| formula | space group | case | theory | remark | result | expt. |
|---|---|---|---|---|---|---|
| tetragonal platinum(II) sulfide | - | -2.25% uniaxial strain along [001] | revTPSS | - | strain energy 5.205 meV atom⁻¹; uniaxial stress (tension positive) -3.962 GPa | - |
| W2RuCu | I4/mmm | on the lattice of Ta2RuCu | GGA-PBEsol | - | density of states within about 0.2 eV of the Fermi energy 0.966 states/eV per atom; average electron speed at the Fermi level 3.347 10⁵ m/s; directionally averaged bare plasma frequency 4.954 eV; basal-plane Drude plasma energy ħω_p 5.095 eV; ω_p ∥ c 4.660 eV; directionally averaged resistivity–mean free path product 9.164 10⁻¹⁶ Ω m² | - |
| YAlN2 | P3m1 | - | DFT-LDA | - | low-frequency dielectric constant 12.1 | - |
| TaScS2 | P-6m2 | - | PET-OMat-S (machine-learned potential) | - | lowest zone-centre optic mode frequency (negative when imaginary) -58.23 cm^-1 | - |
| K2PdBr4 (potassium tetrabromopalladate(II)) | P4/mmm | +3% uniaxial strain along [001], other dimensions held | r²SCAN | - | mean NN distance 2.740 Å; min. Br–1NN distance 2.460 Å; maximum first-shell bond length around bromine 2.460 Å | - |
| fluorite-type SrCl2 | Fm-3m | +2% biaxial strain in the (001) plane | GW (G0W0 from LDA) | - | calculated E_g 7.49 eV | unstrained SrCl2 (Fm-3m): band gap = 7.5 eV (Cl K and L2) |
| diamond cubic silicon | Fd-3m | at 2 GPa | GGA-PBE | doubtful | linear CTE α_avg (300 K) 2.248 ppm/°C | Si (fcc, Fd-3m) at ambient pressure: linear thermal expansion coefficient = 2.5 10⁻⁶/K (293 K) |
| TlInS2 | I4/mcm | - | GGA-PBEsol | - | volume per atom 24.8 Å^3/atom | TlInS2 (P63/mmc): volume = 23.43 Å³/atom (diffraction) |
| ZnSiN2 | P3m1 | - | DFT-LDA | - | K_0 195 GPa | - |
| ordered Ba0.25Sr0.75O | Pm-3m | - | GGA-PBEsol | - | shear modulus (VRH average) 51.96 GPa; Young's modulus (Voigt–Reuss–Hill average) 130.4 GPa; ν_VRH 0.255; longitudinal sound speed in the polycrystalline material 5.423 km/s; isotropic aggregate V_S 3.112 km/s; Debye temperature Θ_D from the average sound velocity 393.0 K | - |
| TaMo2 | I4/mmm | - | PET-MAD-S 1.6 (machine-learned potential) | - | ΔH_f -0.15 eV per atom | - |
| IrO2 | P42/mnm | - | DFT-LDA | - | volume per atom 10.4 Å^3/atom | volume = 10.68 Å³/atom (diffraction) |